Computed values

[PBEsol] GaAlAsP in Pc, no. 7, SL with (m, n) = (2, 2): density = 3.917 g cm⁻³, mean nearest-neighbour (NN) spacing = 2.383 angstrom, a-axis lattice constant = 6.451 angstrom, unit-cell edge length b = 7.850 angstrom, cell length c = 6.784 angstrom, lattice parameter β (conventional cell) = 90.00 °
[r2SCAN+rVV10] WSTe, 2D slab, 2L, θ = 180°, S atop Te (remark: doubtful): EA = 3.06 eV
[MACE-MPA-0 (machine-learned potential)] TaNbAsP in Pmn21, no. 31, SL with (m, n) = (2, 2): cell volume per atom = 16.5 Å^3/atom
[PBEsol] Au: cell volume per atom = 17.0 Å^3/atom; vs expt.: volume 16.96 Å³/atom (diffraction)
[PBE+D3(BJ)] ScGaS3, sheet, two layers, parallel, S over a deeper S: a-axis lattice constant = 3.693 angstrom, mean nearest-neighbour (NN) spacing = 2.340 angstrom, distance between the outermost atomic planes = 15.07 angstrom, spacing d between monolayer centers in the bilayer = 9.042 angstrom
[PBEsol] In4AsPSb2 in P222, no. 16, SL with (m, n) = (3, 3): density = 5.479 g cm⁻³, mean nearest-neighbour (NN) spacing = 2.665 angstrom, a-axis lattice constant = 6.241 angstrom, unit-cell edge length b = 6.284 angstrom, cell length c = 18.75 angstrom, mean separation ⟨d⟩ between arsenic and its 4 closest neighbors = 2.672 angstrom
[HSE03] SnSSe, 2D slab, 2L, parallel, top-layer S over bottom-layer Se: calculated direct gap Eg,dir = 1.606 eV
[rev-vdW-DF2] CdSiSeTe2, sheet: formation enthalpy = -0.04 eV per atom